Simulation summary

When YNbO4 (C2/c) is measured, the volume is 12.22 Å³/atom (diffraction). Calculations on YNbO4 (P21, no. 4) with TPSS yield an average volume per atom of 12.2 Å³ per atom.
Calculations on ScBa2TaO6 (P4/mmm, no. 123) with SevenNet-0 (machine-learned potential) yield an average volume per atom of 14.4 Å³ per atom.